rhombohedral Sr$_{3}$VPO$_{8}$ (No. 160) / PET-OMAD-S (machine-learned potential) / aggregate shear-wave velocity V$_{S}$ 3.015 km s⁻¹ / elastic Debye temperature θ$_{D}$ 423.8 K
Sc2ZnAl3 (P63/mmc), (10-10) surface, 13.8 Å film / HSE (remark: doubtful: it includes the strain energy of another functional's geometry) / surface energy σ 1.4 J m-2
orthorhombic HfTi$_{2}$Mo$_{9}$ (No. 71) / r²SCAN / V/N 16 A^3/atom
monoclinic Sr$_{2}$PbB$_{3}$P$_{3}$O$_{15}$ (No. 5) / HSE / V/N 12 A^3/atom
hexagonal Sc$_{4}$SbS$_{3}$ (No. 194), neutral antisite Sc on the Sb sublattice, calculated in a cell of 48 atoms / r²SCAN / electronic DOS in a window of about ±0.4 eV centered on the Fermi energy 0.513 states/eV per atom
cubic TiAl$_{3}$, substitutional Sn impurity at the Al site, 1 out of 24 / HSE / electronic DOS in a window of about ±0.4 eV centered on the Fermi energy 0.460 states/eV per atom
monoclinic Ni$_{3}$AgSn$_{2}$Bi (No. 8), (010)-oriented surface, slab thickness = 10.4 Å / r2SCAN+rVV10 (remark: doubtful: it includes the strain energy of another functional's geometry) / surface energy σ 1.2 J m-2
orthorhombic In$_{2}$Al$_{2}$NAs$_{3}$ (No. 38), neutral vacancy on the Al sublattice, pure-element reservoirs, 32-atom supercell / HSE (remark: doubtful: it includes the strain energy of another functional's geometry) / E$_{f}$ 3.9 eV
orthorhombic Pb$_{4}$Sn$_{4}$SeS$_{5}$Te$_{2}$ (No. 42) / r²SCAN (remark: doubtful: the cell and its end members may not have kept one structure) / energy of mixing ΔE$_{mix}$ (reference states: Pb$_{2}$Sn$_{2}$S$_{3}$Te and Pb$_{2}$Sn$_{2}$Se$_{3}$Te, both in space group Pmm2) 5.801 meV per atom
InGa2P3 (Pm), Se substituting for P (site 6 of 6), 1 in 12 / r²SCAN / unit-cell edge length a 6.927 Å / b-axis length 3.974 Å / length of lattice vector c 9.785 Å / ⟨d⟩ from the doped site to its 4 NNs 2.620 Å / change in cell volume per atom 2.017 %
2H-TaS$_{2}$, substitutional O impurity at the S site, 1 out of 16 / r2SCAN+D3(BJ) / substitutional energy -1.7 eV
trigonal Zr$_{4}$TiNbN$_{6}$ (No. 156) / r2SCAN+rVV10 / electronic DOS in a window of about ±0.4 eV centered on the Fermi energy 0.372 states/eV per atom
Dion–Jacobson CsBiNb2O7, neutral V(Nb), 44-atom cell / r2SCAN+D3(BJ) / cell spin magnetic moment 3 μB / highest spin moment of any atom 0.664 μB
orthorhombic AgAlO$_{2}$ (No. 33) / LDA / computed largest gap near E$_{F}$ 0.704 eV / computed energy gap between occupied and unoccupied states 0.704 eV [expt.: band gap 2.83 eV]
Ca6IrAg5 (Cmmm), (100) surface, 7.6 Å film / GGA-PBEsol / surface energy σ 0.7 J m-2
trigonal Fe$_{6}$Co$_{5}$Ni (No. 164), (10$\bar{1}$0)-oriented surface, slab thickness = 3.4 Å / PBEsol+SOC / net magnetization 2.2 μB per atom
rhombohedral Cd$_{4}$HgSe$_{2}$Te$_{3}$ (No. 160), (010)-oriented surface, slab thickness = 9.0 Å / PBEsol+D3(BJ) (remark: doubtful: it includes the strain energy of another functional's geometry) / surface energy σ 0.5 J m-2
MgBe2P2 (P-3m1), (11-20) surface, 5.4 Å film / HSE / EA 4.3 eV
LaHS2 (P21/m), (110) surface, 10.1 Å film / HSEsol / EA 1.3 eV
tetragonal Ba$_{3}$Hf$_{2}$O$_{7}$ (No. 139), substitutional Sc impurity at the Hf site, 1 out of 4 / r²SCAN / unit-cell edge length a 4.167 Å / length of lattice vector c 21.78 Å / ⟨d⟩ from the doped site to its 6 NNs 2.113 Å / change in cell volume per atom 0.323 %
YBiO3 (R-3), (0001) surface, 4.9 Å film / HSE / surface energy σ 1.4 J m-2
ilmenite NiTiO3 (R-3) / PBEsol+DMFT / largest persistent d-electron local moment in the paramagnet 1.845 μB / maximum equal-time d-shell moment 1.892 μB
orthorhombic Ni$_{2}$MoGe$_{3}$ (No. 26) / GGA-PBEsol / V/N 14 A^3/atom
B2 TiRu (Pm-3m), Nb substituting for Ti, 1 in 16 / optPBE-vdW (remark: doubtful: it includes the strain energy of another functional's geometry) / substitutional energy 1.0 eV
trigonal Ca$_{2}$Au$_{3}$Zn$_{6}$ (No. 157), neutral vacancy on the Zn sublattice (7-fold site), calculated in a cell of 33 atoms / r²SCAN / electronic DOS in a window of about ±0.4 eV centered on the Fermi energy 0.397 states/eV per atom
1T-HfSe$_{2}$ (No. 164), substitutional Pb impurity at the Hf site, 1 out of 9 / GGA-PBEsol / computed largest gap near E$_{F}$ 0.584 eV / computed energy gap between occupied and unoccupied states 0.000 eV [expt.: undoped HfSe2 (CdI2-type layered hexagonal, P-3m1): band gap 1.22 eV (single crystal, 300 K, optical absorption)]
tetragonal Cs$_{3}$KS$_{2}$ (No. 115), substitutional Bi impurity at the S site, 1 out of 8 / AM05 (remark: doubtful: differences from other cells or methods may come from unequal k-meshes, smearings or other settings) / highest spin moment of any atom 0.348 μB
rhombohedral BaPdZnAl (No. 160) / HSE / electronic DOS in a window of about ±0.2 eV centered on the Fermi energy 0.552 states/eV per atom / average Fermi velocity 5.863 10⁵ m/s
Cd2Sn4Zn2O7N (Cm), middle pair / HSE06+D3(BJ) (remark: doubtful: it includes the strain energy of another functional's geometry) / pairwise interaction energy ΔE$_{int}$ (positive = repulsive) -0.843 eV
orthorhombic Mg$_{14}$NiSn (No. 38) / r²SCAN / unit-cell edge length a 9.981 Å / b-axis length 6.315 Å / length of lattice vector c 10.79 Å
rhombohedral CsClF$_{6}$ (No. 148), (11$\bar{2}$0)-oriented surface, slab thickness = 3.9 Å / r2SCAN+SOC (remark: doubtful: it includes the strain energy of another functional's geometry) / surface energy σ 0.1 J m-2
MgLa$_{2}$IrO$_{6}$, (010) slab, thickness ≈ 8 Å / optB88-vdW / computed electronic band gap 0.0 eV